DFT results

optB88-vdW gives CaAgCoAs2 (I-4m2) (-1.5% (001) biaxial strain, out-of-plane dimension fixed) a N(E) within ~0.4 eV of EF of 0.707 states/eV per atom and a largest local spin magnetic moment μ_spin of 1.095 μ_B.
LDA (VWN) predicts that hcp Zn has a N(E) within ~0.2 eV of EF of 0.185 states/eV per atom, an average band velocity magnitude at EF of 14.07 10⁵ m/s, a free-carrier plasma energy averaged over all directions of 9.216 eV, a bare in-plane plasma frequency ωp,ab of 8.493 eV, a c-axis Drude plasma frequency of 10.52 eV and a bulk resistivity × MFP, directional mean of 9.152 10⁻¹⁶ Ω m². Experimentally, it has a plasma energy of 10.01 eV and a plasma energy of 10 eV.
PET-OMat-S (machine-learned potential) gives CrNiSb (P-62m) ((0001) in-plane biaxial strain of -0.5%) a mean atomic volume of 16 Å³/atom.
optB86b-vdW gives VWSe2Te2 (P3m1) (in the NbWSe2Te2 lattice) a N(E) within ~0.2 eV of EF of 0.288 states/eV per atom, a DOS spin polarization near EF of -41.05 % and a largest local spin magnetic moment μ_spin of 0.796 μ_B.
MACE-MPA-0 (machine-learned potential) predicts that Eu2SeTe (P4/mmm) has a ΔHf of -1.8 eV/atom.
r²SCAN gives Ba2VFeO5 (Cc) a net magnetization of 0.0 μ_B/atom.
HSE predicts that NbBr5 (I4/m) has a calculated VBM–CBM gap of 1.9 eV. Measurements on NbBr5 (phase not stated) find a band gap of 2.0 eV.
GGA-PBE predicts that rhombohedral In2O3 has a mean atomic volume of 13 Å³/atom. Experiment gives it a volume of 12.61 Å³/atom (diffraction).